According to PET-OMat-S (machine-learned potential), wurtzite cadmium(II) selenide has a volume per atom of 29.9 Å³ per atom. Experiment gives it a volume of 28.05 Å³/atom (diffraction).
At the N12 level, Ni2Rh3CoAl2 in Fmmm shows a volume per atom of 12.3 Å³ per atom.
At the DFT-r2SCAN level, HfTiSi2O8 in I-4m2 shows a volume per atom of 10.2 Å³ per atom.
At the DFT-r2SCAN level, GaAl3Nb4Zr4 in Amm2 shows a lowest optical-branch frequency at the BZ center (negative for an imaginary mode) of 21.66 cm^-1.